First-principles data

When WAg (Pm-3m) is calculated with MACE-MPA-0 (machine-learned potential) (remark: without LO-TO splitting), the highest optical phonon frequency at Γ is 150 cm-1.
We ran MACE-MPA-0 (machine-learned potential) on Al7NSb6 (I-4m2) (remark: without LO-TO splitting) and found that its highest optical phonon frequency at Γ is 370 cm-1.
When Na2TlAsO4 (I-42m) is calculated with DFT-PBEsol (remark: without LO-TO splitting), the highest optical phonon frequency at Γ is 766 cm-1.
We ran DFT-r2SCAN on Cd5HgSe4Te2 (P3m1) (remark: without LO-TO splitting) and found that its highest optical phonon frequency at Γ is 193 cm-1.
We ran DFT-PBEsol on FePtNi14 (Amm2) (remark: without LO-TO splitting) and found that its highest optical phonon frequency at Γ is 316 cm-1.
We ran PET-MAD-S 1.6 (machine-learned potential) on Pb4ZnS5 (R-3m) (remark: without LO-TO splitting) and found that its highest optical phonon frequency at Γ is 268 cm-1.
We ran PET-OMAD-S (machine-learned potential) on PbHgSSe (P2/m) (remark: without LO-TO splitting) and found that its highest optical phonon frequency at Γ is 223 cm-1.
We ran PET-OMAD-S (machine-learned potential) on BaIn6Si2 (P4/mmm) (remark: without LO-TO splitting) and found that its highest optical phonon frequency at Γ is 349 cm-1.
We ran DFT-PBEsol on KCuBi2O2Se2 (P-4m2) (remark: without LO-TO splitting) and found that its highest optical phonon frequency at Γ is 397 cm-1.
We ran DFT-PBEsol on Ti3Cu2Al (P4/mmm) (remark: without LO-TO splitting) and found that its highest optical phonon frequency at Γ is 323 cm-1.
We ran DFT (LDA) on Fe2Co2Al (R-3m) (remark: without LO-TO splitting) and found that its highest optical phonon frequency at Γ is 374 cm-1.
We ran PET-OMat-S (machine-learned potential) on Ni4Re (I4/m) (remark: without LO-TO splitting) and found that its highest optical phonon frequency at Γ is 273 cm-1.
We ran DFT-PBEsol on Fe2B3 (Cmcm) (remark: without LO-TO splitting) and found that its highest optical phonon frequency at Γ is 908 cm-1.
When Ni2SiGe (Fm-3m) is calculated with MACE-MPA-0 (machine-learned potential) (remark: without LO-TO splitting), the highest optical phonon frequency at Γ is 216 cm-1.
We ran PET-OMat-S (machine-learned potential) on RhNiAl (P3m1) (remark: without LO-TO splitting) and found that its highest optical phonon frequency at Γ is 398 cm-1.
We ran DFT-PBEsol on antiperovskite Ba3SnO (Pm-3m) (+3% strain along the [001] axis, no transverse cell relaxation) (remark: without LO-TO splitting) and found that its highest optical phonon frequency at Γ is 167 cm-1.
We ran DFT-PBEsol on TiSi (titanium monosilicide) (Cmmm) (+1% [001] uniaxial strain) (remark: without LO-TO splitting) and found that its highest optical phonon frequency at Γ is 357 cm-1.
We ran DFT-PBEsol on InGa3Al2N6 (C222) (-1% (001) biaxial strain) (remark: without LO-TO splitting) and found that its highest optical phonon frequency at Γ is 715 cm-1.
We ran HSE06+D3 on GeH3Cl (germyl chloride) (Cmc2_1) (4 GPa) (remark: without LO-TO splitting) and found that its highest optical phonon frequency at Γ is 2284 cm-1.
When CClN (Pmmn) (4.5 GPa) is calculated with rVV10 (remark: without LO-TO splitting), the highest optical phonon frequency at Γ is 2237 cm-1. When CClN (Pmmn) at ambient pressure is measured, the highest zone-centre phonon is 2210 cm⁻¹ (polycrystal, 78 K, Raman).
When CsNa2P (Fm-3m) is calculated with MACE-MPA-0 (machine-learned potential) (remark: without LO-TO splitting), the highest optical phonon frequency at Γ is 131 cm-1.
When Ti2RuSi2 (P4/mbm) is calculated with PET-OMAD-S (machine-learned potential) (remark: without LO-TO splitting), the highest optical phonon frequency at Γ is 474 cm-1.
We ran DFT-r2SCAN on AgBiS2 (silver bismuth disulfide) (P4mm) (remark: without LO-TO splitting) and found that its highest optical phonon frequency at Γ is 308 cm-1.
When C6HBr2N3O6 (C2) (4.5 GPa) is calculated with rVV10 (remark: without LO-TO splitting), the highest optical phonon frequency at Γ is 3204 cm-1.
When In3AlO (Pm-3m) is calculated with DFT-r2SCAN (remark: without LO-TO splitting), the highest optical phonon frequency at Γ is 170 cm-1.
When Sn3SeTe2 (P-3m1) (+0.5% [0001] uniaxial strain) is calculated with PET-OMAD-S (machine-learned potential) (remark: without LO-TO splitting), the highest optical phonon frequency at Γ is 136 cm-1.
We ran PET-OMat-S (machine-learned potential) on CsZn4Bi2As (P4/mmm) (remark: without LO-TO splitting) and found that its highest optical phonon frequency at Γ is 166 cm-1.
We ran PET-OMat-S (machine-learned potential) on V4Mo3Rh (P4/mmm) (remark: without LO-TO splitting) and found that its highest optical phonon frequency at Γ is 299 cm-1.
We ran DFT-PBEsol on ZnCoAl4O8 (F-43m) (remark: without LO-TO splitting) and found that its highest optical phonon frequency at Γ is 752 cm-1.
When Ni2CuSn (Pmmn) is calculated with PET-OMat-S (machine-learned potential) (remark: without LO-TO splitting), the highest optical phonon frequency at Γ is 242 cm-1.
We ran MACE-MPA-0 (machine-learned potential) on HgB2GeO6 (R-3) (remark: without LO-TO splitting) and found that its highest optical phonon frequency at Γ is 1164 cm-1.
When TaNb5Co4Ni2 (Imm2) is calculated with PET-OMat-S (machine-learned potential) (remark: without LO-TO splitting), the highest optical phonon frequency at Γ is 254 cm-1.